First-principles data

Calculations on TaCrGaC in P-3m1 with r2SCAN yield a lattice constant a of 3.002 Å, a lattice constant c of 12.91 Å, a density of 10.37 g/cm³, a mean distance to the nearest neighbour of 2.211 Å and a shortest distance between two atoms of 1.996 Å.
Calculations on Cs₂Rh₂Se₃S in Cm with LDA (remark: doubtful: it includes the strain energy of another functional's geometry) yield an energy of mixing from CsRhSe2 and CsRhS2 in the R-3m structure of 8.270 meV/atom.
Calculations on Na₃Cu₃P₂Se₄S₄ in P1 with PBEsol yield a hole mass (harmonic mean over directions) of 0.976 m_e and an energy of mixing from Na3Cu3P2S8 and Na3Cu3P2Se8 in the P1 structure of 0.849 meV/atom.
With PBEsol, we obtain for a neutral tantalum-on-antimony antisite (Ta(Sb)) in Ti₅TaSb₂ in P-4m2 (periodic cell with 32 atoms) a density of states within about 0.4 eV of the Fermi level of 1.278 states/eV per atom.
Calculations on Sc₃Se₂S₂ in P-1 with PBEsol yield a density of states within about 0.4 eV of the Fermi level of 0.285 states/eV per atom.
With HSE06, we obtain for FeB-type ZrGe (remark: doubtful: it includes the strain energy of another functional's geometry) a formation energy of -0.92 eV per atom.
With MACE-MPA-0 (machine-learned potential), we obtain for titanium on the tantalum site (Ti(Ta)) in TaW₄Mo in P2₁/m (1 in every 4 substituted) a substitution energy of -0.08 eV.
With r2SCAN, we obtain for a neutral missing tellurium atom (v(Te)) (next to 2 Ba and 3 La) in BaLaAuTe₃ in P2₁/m (periodic cell with 24 atoms) (remark: doubtful: the moment doesn't fit the electron count, so bands are partly filled on this k-mesh) a net spin moment of the cell of 1.249 μB and a largest spin moment on one atom of 0.096 μB.
Calculations on iron on the palladium site (Fe(Pd)) in CsCl-type PdIn (x_Fe = 6.25%) with r2SCAN yield a density of states within about 0.4 eV of the Fermi level of 0.350 states/eV per atom, a spin polarisation near the Fermi level of -5.59 % and a largest spin moment on one atom of 2.662 μB.
With PBEsol, we obtain for Ti₆In₂N in P-3m1 a density of states within about 0.4 eV of the Fermi level of 1.126 states/eV per atom.
With HISS, we obtain for the (11-20) SrNi₂Ge surface in R-3m (4.1 Å thin film) (remark: doubtful: it includes the strain energy of another functional's geometry) a surface energy of 1.16 J/m².
With optB88-vdW, we obtain for Au₃InBi₂ in C2/m (remark: doubtful) a density of states within about 0.4 eV of the Fermi level of 0.316 states/eV per atom.
When Cu3Nb2O8 (P-1) is measured, the band gap is 2.5 eV (film, 145 nm, 295 K, UV-vis absorption edge). Calculations on chromium on the copper site (Cr(Cu)) (site 1 of 2) in Cu₃Nb₂O₈ in P-1 (1 in every 6 substituted) with r2SCAN+rVV10 (remark: not the ground state) yield a theoretical widest gap near the Fermi level of 0.627 eV and a theoretical gap between filled and empty levels of 0.000 eV.
With LDA, we obtain for ScTl5S4 in C2/m a theoretical smallest direct gap of 1.344 eV.
With HSE06, we obtain for ScBiS₃ in P2₁/m a lattice constant a of 6.387 Å, a lattice constant b of 3.831 Å, a lattice constant c of 11.22 Å, a density of 4.450 g/cm³, a mean distance to the nearest neighbour of 2.573 Å and a β of the conventional cell of 107.9 °.
With HSE06, we obtain for the (110) Ta₃NbC surface in C2/m (12.5 Å thin film) a theoretical band gap of 0.00 eV.
With rev-vdW-DF2, we obtain for antimony on the selenium site (Sb(Se)) (site 6 of 8) in a sheet of HfPt₄S₂Se₈ (1 in every 16 substituted) (remark: doubtful) a work function of 5.53 eV.
Calculations on a neutral nitrogen interstitial (Nᵢ) in Hf₂InN in R3m (periodic cell with 28 atoms) with PBEsol yield a density of states within about 0.4 eV of the Fermi level of 0.388 states/eV per atom.
With r2SCAN, we obtain for CrRh₄CuGa₂ in P4/mmm a density of states within about 0.4 eV of the Fermi level of 0.514 states/eV per atom and a largest spin moment on one atom of 2.703 μB.
Calculations on NbAgGa₂ in P4/mmm with r2SCAN+rVV10 yield a density of states within about 0.4 eV of the Fermi level of 0.276 states/eV per atom.
With HSE06, we obtain for tin on the manganese site (Sn(Mn)) (4-fold site) in cubic LaMn₇O₁₂ (1 in every 14 substituted) a density of states within about 0.4 eV of the Fermi level of 0.109 states/eV per atom, a spin polarisation near the Fermi level of 100 %, a net spin moment of the cell of 53 μB and a largest spin moment on one atom of 3.742 μB.
With PBEsol, we obtain for the (100) Sc₂O surface in I4₁/amd (10.9 Å thin film) a density of states within about 0.2 eV of the Fermi level of 0.804 states/eV per atom.
Calculations on V5W4 in I4/mmm with r2SCAN yield a density of states within about 0.4 eV of the Fermi level of 1.021 states/eV per atom.
Calculations on the (010) Sc₂NO surface in C2/c (12.5 Å thin film) with r2SCAN yield a mean distance to the nearest neighbour of 2.161 Å, a distance between the film's outermost nuclei of 11.11 Å and a shortest distance between two atoms of 2.036 Å.
Calculations on a sheet of YFBr2 with HSEsol yield a theoretical widest gap near the Fermi level of 4.961 eV and a theoretical gap between filled and empty levels of 4.961 eV.
Calculations on Sn substituting for Mg in Mg2C3 in C2/m (1 in 24) with optB88-vdW (remark: doubtful: it includes the strain energy of another functional's geometry) yield a substitution energy of 3.29 eV.
Calculations on CaAuSb in P6₃mc with PBEsol yield a density of states within about 0.2 eV of the Fermi level of 0.065 states/eV per atom.
Calculations on As substituting for Se (site 1 of 4) in MgCd3Se2Te2 in P3m1 (1 in 12) with HSE06 yield a substitution energy of 2.31 eV.
With MS1, we obtain for Ag₂CdGeSeTe₃ in Ama2 (remark: doubtful: it includes the strain energy of another functional's geometry) a formation energy of -0.19 eV per atom.
Calculations on the (100) TiCo₅ surface in Cmmm (5.2 Å thin film) with PBEsol (remark: doubtful) yield a density of states within about 0.2 eV of the Fermi level of 1.479 states/eV per atom, a spin polarisation near the Fermi level of -62.43 % and a largest spin moment on one atom of 1.717 μB.
With PBEsol, we obtain for a neutral missing cadmium atom (v(Cd)) (site 2 of 3) in Cd₅Se₃Te₂ in I-4m2 (30-atom supercell, elemental reference states) a formation energy of 3.19 eV.
With r2SCAN, we obtain for zinc on the indium site (Zn(In)) (next to 2 Ir) in SrIrIn₄ in Pmma (1 in every 16 substituted) a substitution energy of 0.07 eV.